Compound, Space group, System, expt., Method, Calculated band-gap energy [eV]
YGaAl2N4, No. 111, on the lattice of InGaAl2N4, -, DFT (PBEsol), 2.07
AcSeBr, No. 129, -, -, HSE12s, 3.48
Pb3Zn2Se5, No. 160, -1% biaxial strain in the (0001) plane, -, vdW-DF, 1.03
silver aluminum sulfide, No. 166, -, "AgAlS2 (chalcopyrite, I-42d): band gap = 3.13 eV", PBEsol+D3(BJ), 1.63
Sr4Te3S, No. 221, -, -, hybrid DFT (HSE06), 2.64
wurtzite InAs, P63mc, -, "InAs (wurtzite, P63mc): band gap = 0.48 eV (nanostructure, 10 K, polarized photocurrent spectroscopy)", hybrid DFT (HSE06), 0.41
Ga2Al2TeS3Se2, No. 1, -, -, GW (G0W0 from r2SCAN), 3.25
Sb2CrO2Te3, No. 139, -, -, DFT (PBEsol), 0.00